Computed values

| Formula | Space group | Case | experiment | Theory | Remark | Result |
|---|---|---|---|---|---|---|
| NaMgSb | P4/nmm | - | volume 27.57 Å³/atom (diffraction) | BEEF-vdW | - | average volume per atom 28 Å3/atom |
| CdPb$_{2}$I$_{6}$ | P$\bar{3}$1m, #162 | -2.25% biaxial strain in the (0001) plane, other dimensions held | - | r2SCAN+D3(BJ) | without LO-TO splitting | highest optical phonon frequency at Γ 127 cm^-1 |
| Cu3AsS4 | Pmn21 | +1% biaxial strain in the (100) plane | - | MACE-MPA-0 (machine-learned potential) | - | lowest ω$_{opt}$(Γ) (< 0 if imaginary) 59.12 cm^-1 |
| GaAl$_{2}$Ag$_{3}$Sc$_{3}$Li$_{3}$ | Imm2, #44 | -0.5% biaxial strain in the (001) plane | - | PET-MAD-S 1.6 (machine-learned potential) | without LO-TO splitting | highest optical phonon frequency at Γ 389 cm^-1 |
| NiCuHf | I4mm, #107 | - | - | M06-SX | - | theoretical band gap 0.0 eV |
| InHg$_{2}$CuTe$_{4}$ | Cm, #8 | +1.2% biaxial strain in the (010) plane | - | DFT-r2SCAN | - | average volume per atom 33 Å3/atom |
| BeZn2STeSe | C2, monoclinic | - | - | DFT-PBEsol | - | m$_{e}$* 0.18 m0 |
| AgBaO$_{2}$ | P4/mmm, #123 | - | - | DFT-r2SCAN | - | lattice parameter a 4.272 angstrom; c-axis length 3.670 angstrom; mass density 6.873 g/cc; ⟨d$_{NN}$⟩ 2.306 angstrom; avg. distance from O to its 2 NNs 2.136 angstrom |
| LiRbSO$_{4}$ | F$\bar{4}$3m, #216 | - | LiRbSO4 (P21/c): volume 15.01 Å³/atom (diffraction) | DFT-PBEsol | - | average volume per atom 16 Å3/atom |
| wurtzite SiC | - | -1.5% biaxial strain in the (11-20) plane | - | DFT-r2SCAN | - | relative change in the (11$\bar{2}$0) interplanar spacing 0.481 % |
| NbTi$_{5}$CN$_{5}$ | P3m1, #156 | - | - | HSE03 | - | DOS within ~0.4 eV of E$_{F}$ 0.305 states/eV per atom |
| SrAu2AgAl2 | P-3m1 | - | - | OFR2 | - | DOS within ~0.2 eV of E$_{F}$ 0.343 states/eV per atom |
| In2AlGaSe6 | P1 | at 4 GPa | - | DFT-r2SCAN | - | lowest ω$_{opt}$(Γ) (< 0 if imaginary) 47.02 cm^-1; average high-frequency dielectric constant 7.034; mean long-wavelength refractive index 2.652 |
| LaY2Au2Zn | I4mm | - | - | MACE-MPA-0 (machine-learned potential) | - | S-wave velocity of the polycrystalline material 1.522 km/s; θ$_{D}$ from the mean sound velocity 175.3 K |
| ordered Cs$_{0.5}$Rb$_{0.5}$InI$_{3}$ | Cm, #8 | - | - | DFT-r2SCAN | doubtful | directionally averaged hole effective mass (harmonic mean) 1.496 m0 |
| BeMgC$_{4}$ | Cmmm, #65 | - | - | MN12-L | - | directionally averaged hole effective mass (harmonic mean) 1.534 m0 |